First-principles data

compound & space group & case & method & remark & result & expt. \\
\hline
ordered ZrSe$_{0.5}$Te$_{1.5}$ & No. 6 & 2D sheet, 1 monolayer & DFT-LDA & doubtful: it includes the strain energy of another functional's geometry & formation energy -0.91 eV per atom & - \\
BaZnGe & No. 194 & (11$\bar{2}$0) slab, 4.4 Å thin film & r2SCAN meta-GGA & - & electron affinity 2.20 eV & - \\
Ca$_3$InN$_3$ & No. 63 & neutral vacancy on the calcium sublattice (V$_{Ca}$) (site 2 of 2), supercell size: 28 atoms & r2SCAN meta-GGA & - & mean outward shift of the defect site's first shell of neighbours 0.169 Å; largest shift of a host atom 0.217 Å & - \\
In3Al4P6As & Cm & B substituting for Al (site 3 of 4), 1 in 12 & r2SCAN+rVV10 & - & substitution energy 2.17 eV & - \\
Y2Ni2Sn & - & (100) film, about 7 Å thick (on the ordered crystal's own axes) & vdW-DF-C09 & - & work function 2.61 eV & - \\
Sc$_4$Hf$_4$Bi$_3$As & No. 107 & - & r2SCAN meta-GGA & - & density 9.602 g/cm³; mean distance to the nearest neighbour 2.931 Å; lattice constant a 5.948 Å; lattice constant c 15.60 Å; mean distance from Bi to its 9 nearest neighbours 3.041 Å; mean distance from As to its 9 nearest neighbours 2.949 Å & - \\
SrMgAg$_5$ & - & (100) slab, thickness ≈ 7 Å, Au substituted for the outermost Ag & HSE06 hybrid DFT & doubtful & density of states within about 0.2 eV of the Fermi level 0.318 states/eV per atom & - \\
Pt$_2$PdSe$_6$ & No. 162 & 2D sheet, 1 monolayer & GGA-PBEsol & - & ionization potential 5.58 eV & - \\
TiCu$_8$ & No. 139 & (1 0 0) slab, 7.7 Å thin film & r2SCAN meta-GGA & - & surface energy 1.72 J/m² & - \\
SnSe$_2$ & - & 2D sheet & HSE06 hybrid DFT & - & ionization potential 6.58 eV & - \\
BaCuMnSe$_3$ & No. 63 & (1 1 0) slab, 7.6 Å thin film & r2SCAN+rVV10 & - & theoretical band gap 0.00 eV & - \\
Ti3TaSn2 & P-3m1 & - & SevenNet-l3i5 (machine-learned potential) & - & volume 18.5 Å³ per atom & - \\
Mn$_3$FeSi$_4$ & No. 146 & neutral vacancy on the iron sublattice (V$_{Fe}$), supercell size: 32 atoms & rSCAN & - & density of states within about 0.4 eV of the Fermi level 0.436 states/eV per atom; spin polarisation near the Fermi level -40.73 %; net spin moment of the cell 26.91 μB; largest spin moment on one atom 2.463 μB & - \\
wolframite-type GaNbO$_4$ & - & (0 0 1) slab, 12.4 Å thin film & r2SCAN+D3(BJ)-ATM & - & electron affinity 4.03 eV & - \\
rhombohedral perovskite LaAlO$_3$ & - & - & CAM-B3LYP & - & theoretical widest gap near the Fermi level 8.608 eV; theoretical gap between filled and empty levels 8.608 eV & band gap 5.6 eV (single crystal, optical measurement) \\
Cs$_2$Ga$_3$ & No. 139 & (1 0 1) slab, 17.3 Å thin film & WC & - & work function 1.55 eV & - \\
delafossite ScCuO$_2$ & No. 166 & substitutional cadmium impurity at the copper site (Cd$_{Cu}$), substitution level 1/7 & r2SCAN+rVV10 & doubtful & net spin moment of the cell 0.482 μB; largest spin moment on one atom 0.055 μB & - \\
Au3Cu & R-3m & (11-20) surface, 7.1 Å film & EAM (force field) & - & surface energy 1.24 J/m² & - \\
UReB$_4$ & No. 65 & (0 1 0) slab, 13.9 Å thin film & GGA-PBEsol & - & density of states within about 0.2 eV of the Fermi level 0.695 states/eV per atom & - \\
6H-BaFeO3 & P63/mmc & Cd substituting for Fe (site 2 of 2), 1 in 6 & LDA+U & - & density of states within about 0.4 eV of the Fermi level 0.167 states/eV per atom; spin polarisation near the Fermi level 60.46 %; net spin moment of the cell 17.99 μB; largest spin moment on one atom 4.099 μB & - \\
K$_2$Rh$_2$SeS$_3$ & No. 8 & - & rVV10 & doubtful: it includes the strain energy of another functional's geometry & formation energy -0.82 eV per atom & - \\
Rh$_3$In & No. 139 & (1 0 0) slab, 7.9 Å thin film & HISS & - & work function 4.86 eV & - \\
MgZrPd2 & P4/mmm & (110) surface, 6.8 Å film & HSEsol & doubtful: it includes the strain energy of another functional's geometry & surface energy 1.36 J/m² & - \\
rhombohedral LaK$_2$RbI$_6$ & No. 146 & - & HSE06 hybrid DFT & - & theoretical widest gap near the Fermi level 4.774 eV; theoretical gap between filled and empty levels 4.774 eV & - \\